Calculations on Hf4InC2As (space group P-6m2) with PET-OMat-S (machine-learned potential) yield a G<sub>Hill</sub> of 91.40 GPa, a VRH Young's modulus of 225.8 GPa, an elastic stiffness coefficient c<sub>11</sub> of 256.8 GPa, an elastic stiffness coefficient c<sub>12</sub> of 75.63 GPa, an elastic stiffness coefficient c<sub>13</sub> of 87.99 GPa and an elastic stiffness coefficient c<sub>33</sub> of 262.8 GPa.

Calculations on Sc4CoCu3 (space group P4/mmm) (-1.2% biaxial strain in the (001) plane) with PBEsol (remark: doubtful) yield a largest on-site spin moment of 0.446 μB and a strain energy of 1.738 meV/atom.

Calculations on PtIr2Si2 (space group P-3m1) with HSE06 (remark: without LO-TO splitting) yield an ω<sub>max</sub>(Γ) of 376 cm⁻¹.

Calculations on orthorhombic AlZr<sub>3</sub>N (space group Cmcm) with r²SCAN-L yield a DOS within ~0.2 eV of E<sub>F</sub> of 0.572 states/eV per atom.

With LDA, we obtain for monoclinic SnAuCu<sub>4</sub> (space group C2) (remark: doubtful: it includes the strain energy of another functional's geometry) a formation enthalpy of -0.01 eV/atom.

With PET-OMAD-S (machine-learned potential), we obtain for 1T-PtSe2 (space group P-3m1) a volume per atom of 19.8 Å³/atom. As measured, it has a volume of 20.18 Å³/atom (diffraction).

With HSE06, we obtain for Nb2BiS6 (space group C2/m) (-1% biaxial strain in the (001) plane) a calculated E<sub>gap</sub> of 0.00 eV.

With M06-SX, we obtain for rhombohedral InScS<sub>2</sub> (space group R3m) a calculated smallest direct gap of 2.458 eV.